Computed values

orthorhombic BaBr$_{2}$ [No. 62]; GGA-PBE; calculated band-gap energy: 4.4 eV
ordered AlSe$_{0.75}$S$_{0.25}$ [No. 156], (0001)-plane biaxial strain: +3%; GW (G0W0 from PBE); calculated band-gap energy: 1.9 eV
ordered Si$_{0.875}$Ge$_{0.125}$ [No. 8]; GFN1-xTB (tight binding); calculated band-gap energy: 0.3 eV
MnZnTe$_{2}$ (manganese zinc telluride) [No. 8]; HSE; calculated band-gap energy: 2.2 eV [lab value: MnZnTe2 (alloy, F-43m): optical gap 2.0 eV (UV-vis-NIR absorption edge)]
vacancy-ordered double perovskite Rb$_{2}$SnBr$_{6}$ [No. 225], (110) plane strained biaxially by +1%, remaining dimensions unchanged; GGA-PBE; calculated band-gap energy: 1.3 eV
BaSrW$_{2}$O$_{6}$ (barium strontium tungsten oxide) [No. 123]; LDA; calculated band-gap energy: 0.0 eV
InGa3TeSe3 [P3m1]; HSE; calculated band-gap energy: 0.6 eV
Y$_{2}$Ti$_{2}$O$_{5}$S$_{2}$ [No. 139]; HSEsol; calculated band-gap energy: 1.7 eV [lab value: band gap 1.9 eV (Ruddlesden-Popper type layered perovskite, tetragonal, powder, UV-vis diffuse reflectance spectroscopy)]
YNbO$_{4}$ (yttrium niobium oxide) [No. 4], (001)-plane biaxial strain: -1%; GW (G0W0 from PBE); calculated band-gap energy: 4.1 eV [lab value: YNbO4 (C2/c): optical gap 4.4 eV (at an unstated temperature, from Tauc plots of transmittance, on a single crystal)]
CrTi$_{6}$C$_{4}$Nb [No. 187]; GGA-PBE; calculated band-gap energy: 0.0 eV
Cs2SeBr6 [Fm-3m], +1% biaxial strain in the (001) plane; GGA-PBEsol; calculated band-gap energy: 1.7 eV
HfS3 [P21/m], +4.5% biaxial strain in the (001) plane, other dimensions held; LDA; calculated band-gap energy: 1.1 eV [lab value: unstrained HfS3 (ZrSe3 type, P21/m): optical gap 1.95 eV (diffuse reflectance spectroscopy)]
SnSb (tin antimonide) [No. 123], uniaxial strain ∥ [110]: +0.75%; PBE+D3(BJ); calculated band-gap energy: 0.0 eV [lab value: unstrained SnSb (phase not stated): band gap 0 eV (a metal, no gap)]
Mg2CdZn3O6 [R3]; r²SCAN; calculated band-gap energy: 1.7 eV
Ge$_{5}$Si$_{7}$ [No. 156], uniaxial strain ∥ [1$\bar{1}$00]: +1%; GFN1-xTB (tight binding) (remark: doubtful: the gap is so narrow that the bands may be crossed or inverted); calculated band-gap energy: 0.1 eV
Ba$_{2}$CaSnH$_{8}$ (barium calcium tin hydride) [No. 99]; PBE+D3; calculated band-gap energy: 0.0 eV
Mg3Se2Te [P3m1]; mBJ; calculated band-gap energy: 2.8 eV
zincblende ZnS [No. 216], uniaxial strain ∥ [111]: +1.6%; HSE; calculated band-gap energy: 3.1 eV [lab value: unstrained ZnS (sphalerite, F-43m): band gap 3.6 eV]
ZrO$_{2}$ (zirconium oxide) [No. 12]; PBEsol0; calculated band-gap energy: 6.8 eV [lab value: ZrO2 (phase not stated): band gap 5.6 eV (nominal reported gap)]
Cs$_{2}$FBr [No. 166]; HSE06@PBE; calculated band-gap energy: 5.5 eV
intermetallic Ni$_{2}$Cu$_{3}$Al$_{3}$ [No. 99], at a pressure of 15 GPa; GGA-PBEsol; calculated band-gap energy: 0.0 eV
CsSb$_{2}$Se$_{6}$ [No. 227]; LAK; calculated band-gap energy: 0.0 eV
In$_{3}$Al$_{3}$N$_{4}$As$_{2}$ [No. 156], (0001) plane strained biaxially by +1.5%, remaining dimensions unchanged; GGA-PBEsol; calculated band-gap energy: 0.0 eV
BiSbSeTe$_{2}$ [No. 8]; HSE06@PBE (remark: doubtful: the gap is so narrow that the bands may be crossed or inverted); calculated band-gap energy: 0.0 eV